DFT results

We ran WC on Pd$_{4}$Ti [I4/m] and found that its near-Fermi-level density of states (DOS, window half-width ≈ 0.2 eV) is 1.008 states/eV per atom. When GaScY(001) [Pnma] (8.2 Å thin film) is calculated with LDA, the near-Fermi-level density of states (DOS, window half-width ≈ 0.2 eV) is 1.374 states/eV per atom. We ran rev-vdW-DF2 on the (11-20) surface of Ti3MoC4 [R-3m] (6.1 Å film) and found that its near-Fermi-level density of states (DOS, window half-width ≈ 0.2 eV) is 0.456 states/eV per atom. When Zn$_{2}$PdNb(110) [P4/mmm] (8.1 Å thin film) is calculated with PBEsol (remark: doubtful), the near-Fermi-level density of states (DOS, window half-width ≈ 0.2 eV) is 0.688 states/eV per atom. When the (10-10) surface of AgIn [P6/mmm] (13.1 Å film) is calculated with PBEsol (remark: doubtful), the near-Fermi-level density of states (DOS, window half-width ≈ 0.2 eV) is 0.384 states/eV per atom. We ran SOGGA on the (10-11) surface of Li2NbF6 [P-31m] (12.5 Å film) and found that its near-Fermi-level density of states (DOS, window half-width ≈ 0.2 eV) is 1.315 states/eV per atom. When CrHf$_{2}$N$_{3}$(001) [Immm] (9.2 Å thin film) is calculated with r²SCAN, the near-Fermi-level density of states (DOS, window half-width ≈ 0.2 eV) is 0.260 states/eV per atom, the spin polarization ratio near the Fermi energy is 17.55 % and the maximum site-projected spin moment is 2.572 Bohr magnetons. Experimentally, Ru2NpSi2 (I4/mmm) has an ordered moment of 1.5 μB (for Np). When Ru$_{2}$NpSi$_{2}$ [I4/mmm] is calculated with LDA, the near-Fermi-level density of states (DOS, window half-width ≈ 0.2 eV) is 2.287 states/eV per atom, the spin polarization ratio near the Fermi energy is 75.01 % and the maximum site-projected spin moment is 3.273 Bohr magnetons. When Zr$_{3}$Se$_{2}$ [I4/mmm] is calculated with r²SCAN+SOC, the near-Fermi-level density of states (DOS, window half-width ≈ 0.2 eV) is 0.304 states/eV per atom. When MoW$_{3}$N$_{4}$(110) [Pmn2$_{1}$] (8.1 Å thin film) is calculated with PBEsol, the near-Fermi-level density of states (DOS, window half-width ≈ 0.2 eV) is 0.684 states/eV per atom. We ran r²SCAN on the (100) surface of TiMoCu [P4/nmm] (7.8 Å film) and found that its near-Fermi-level density of states (DOS, window half-width ≈ 0.2 eV) is 0.919 states/eV per atom. When Pd$_{2}$RuHf$_{3}$(110) [P4/mmm] (9.0 Å thin film) is calculated with r²SCAN+SOC, the near-Fermi-level density of states (DOS, window half-width ≈ 0.2 eV) is 0.672 states/eV per atom.